DFT results

We ran DFT (r2SCAN) on KSmF$_{4}$ (No. 62) and found that its hole mass along the b-axis is 14 m₀, its c-axis hole effective mass is 20 m₀ and its effective hole mass parallel to a is 22 m₀.

We ran r2SCAN+U+rVV10 on RbHgFe2Cl8 (C2/m) and found that its hole mass along the b-axis is 4.4 m₀, its hole mass along an axis tilted 10° from [10$\bar{1}$] is 7.1 m₀ and its hole mass along an axis tilted 17° from [101] is 9.3 m₀.

We ran DFT (r2SCAN) on TlHPO$_{3}$ (No. 14) and found that its m$_{h}$* (13° from a*) is 1.3 m₀, its effective mass of holes at 13° to the c-axis is 1.7 m₀ and its hole mass along the b-axis is 4.3 m₀.

When Mg$_{2}$Ni$_{3}$O$_{8}$ (No. 186) is calculated with r2SCAN+U, the valence-band hole effective mass within the ab plane is 3.2 m₀ and the c-axis hole effective mass is 5.6 m₀.

When SbO(AsO$_{4}$) (No. 15) is calculated with DFT (r2SCAN), the valence-band hole effective mass at an angle of 6° to the reciprocal axis c* is 2.4 m₀, the valence-band hole effective mass at an angle of 6° to a is 6.5 m₀ and the hole mass along the b-axis is 10 m₀.

We ran DFT (r2SCAN) on Pr$_{2}$NCl$_{3}$ (No. 72) and found that its c-axis hole effective mass is 1.8 m₀, its effective hole mass parallel to a is 4.8 m₀ and its hole mass along the b-axis is 5.9 m₀.

When C$_{13}$H$_{13}$ClN$_{2}$O$_{3}$ (No. 4) is calculated with r2SCAN+rVV10, the valence-band hole effective mass at an angle of 16° to the reciprocal axis c* is 3.0 m₀, the hole mass along the b-axis is 9.5 m₀ and the valence-band hole effective mass at an angle of 16° to a is 11 m₀.

We ran DFT (r2SCAN) on Na$_{2}$TcF$_{6}$ (No. 164) and found that its valence-band hole effective mass within the ab plane is 6.4 m₀.

We ran r2SCAN+U on Na$_{2}$NiTeO$_{6}$ (No. 163) and found that its valence-band hole effective mass within the ab plane is 8.7 m₀ and its c-axis hole effective mass is 11 m₀.

When C$_{16}$H$_{15}$N$_{3}$O (No. 2) is calculated with r2SCAN+rVV10, the valence-band hole effective mass at an angle of 17° to the reciprocal axis c* is 13 m₀ and the valence-band hole effective mass at an angle of 16° to a is 35 m₀.

When Sn$_{3}$W(PO$_{4}$)$_{6}$ (No. 146) is calculated with DFT (r2SCAN), the valence-band hole effective mass within the ab plane is 25 m₀ and the c-axis hole effective mass is 4.2 m₀.

When Ra$_{2}$PI (No. 166) is calculated with r2SCAN+rVV10, the valence-band hole effective mass within the ab plane is 4.6 m₀ and the c-axis hole effective mass is 22 m₀.

We ran DFT (r2SCAN) on protoenstatite (MgSiO$_{3}$) and found that its c-axis hole effective mass is 2.1 m₀, its effective hole mass parallel to a is 8.2 m₀ and its hole mass along the b-axis is 20 m₀.

When KMnVTe3 (P21/m) is calculated with r2SCAN+rVV10, the hole mass along the b-axis is 0.22 m₀ and the valence-band hole effective mass at an angle of 15° to the reciprocal axis c* is 47 m₀.

We ran DFT (r2SCAN) on Fr5RbF6 (C2/m) and found that its hole mass along an axis tilted 2° from [10$\bar{1}$] is 1.5 m₀, its hole mass along an axis tilted 2° from [101] is 3.8 m₀ and its hole mass along the b-axis is 3.9 m₀.

When Li8TaNb7O24 (R3) is calculated with DFT (r2SCAN), the valence-band hole effective mass within the ab plane is 4.0 m₀ and the c-axis hole effective mass is 8.1 m₀.

We ran DFT (r2SCAN) on CuAlGeS$_{4}$ (No. 82) and found that its valence-band hole effective mass within the ab plane is 2.5 m₀ and its c-axis hole effective mass is 2.4 m₀.

We ran r2SCAN+rVV10 on C$_{4}$H$_{9}$FNO$_{3}$P (No. 19) and found that its hole mass along the b-axis is 12 m₀, its c-axis hole effective mass is 23 m₀ and its effective hole mass parallel to a is 27 m₀.

We ran r2SCAN+rVV10 on Cs$_{3}$BiU$_{2}$S$_{9}$ (No. 164) and found that its valence-band hole effective mass within the ab plane is 0.69 m₀ and its c-axis hole effective mass is 0.87 m₀.

We ran DFT (r2SCAN) on CsSbTeO6 (P312) and found that its valence-band hole effective mass within the ab plane is 4.3 m₀ and its c-axis hole effective mass is 5.8 m₀.

We ran r2SCAN+U on Na3Mg2WO6 (C2/m) and found that its hole mass along the b-axis is 9.2 m₀ and its valence-band hole effective mass at an angle of 8° to a is 25 m₀.

We ran r2SCAN+rVV10 on GeS (No. 186) and found that its valence-band hole effective mass within the ab plane is 2.1 m₀ and its c-axis hole effective mass is 0.20 m₀. As measured, GeS (orthorhombic layered, Pnma) has a hole mass of 2.44 m_e (along c, 77 K, ARPES).

When C$_{13}$H$_{12}$O$_{2}$ (No. 2) is calculated with r2SCAN+rVV10, the hole mass along an axis tilted 17° from [101] is 0.83 m₀, the effective hole mass along a direction 6 degrees from the crystallographic b axis is 2.5 m₀ and the hole mass along an axis tilted 20° from [10$\bar{1}$] is 10 m₀.

We ran r2SCAN+rVV10 on K$_{2}$MoO$_{2}$S$_{2}$ (No. 15) and found that its c-axis hole effective mass is 1.1 m₀ and its hole mass along the b-axis is 1.4 m₀.

We ran DFT (r2SCAN) on KTa(PO4)2 (P-3) and found that its valence-band hole effective mass within the ab plane is 7.6 m₀ and its c-axis hole effective mass is 3.6 m₀.

When C$_{22}$H$_{24}$Cl$_{4}$Cu$_{2}$N$_{6}$S$_{2}$ (No. 2) is calculated with r2SCAN+rVV10, the hole mass 8° off the (010) normal is 32 m₀ and the valence-band hole effective mass at an angle of 8° to a is 47 m₀.

When CsPa(AsO$_{4}$)$_{2}$ (No. 164) is calculated with DFT (r2SCAN), the valence-band hole effective mass within the ab plane is 3.9 m₀ and the c-axis hole effective mass is 3.7 m₀.

When C$_{12}$H$_{18}$N$_{4}$O (No. 2) is calculated with r2SCAN+rVV10, the hole mass along an axis tilted 6° from [1$\bar{1}$1] is 3.2 m₀ and the hole mass along an axis tilted 16° from [1$\bar{1}$$\bar{1}$] is 10 m₀.

We ran DFT (r2SCAN) on Ag$_{3}$Mg$_{2}$RuO$_{6}$ (No. 12) and found that its effective mass of holes at 11° to the c-axis is 1.0 m₀, its hole mass along the b-axis is 2.4 m₀ and its m$_{h}$* (11° from a*) is 12 m₀.

When LaYS$_{3}$ (No. 62) is calculated with DFT (r2SCAN), the effective hole mass parallel to a is 0.87 m₀, the hole mass along the b-axis is 1.1 m₀ and the c-axis hole effective mass is 1.4 m₀.

We ran r2SCAN+rVV10 on C$_{15}$H$_{17}$N$_{3}$ (No. 2) and found that its effective mass of holes in the [01$\bar{1}$] direction is 4.3 m₀ and its hole mass along an axis tilted 8° from [1$\bar{1}$$\bar{1}$] is 36 m₀.

When C$_{14}$H$_{14}$CdCl$_{2}$N$_{2}$O$_{4}$ (No. 2) is calculated with r2SCAN+rVV10, the hole mass along the b-axis is 1.3 m₀ and the effective mass of holes at 9° to the c-axis is 5.1 m₀.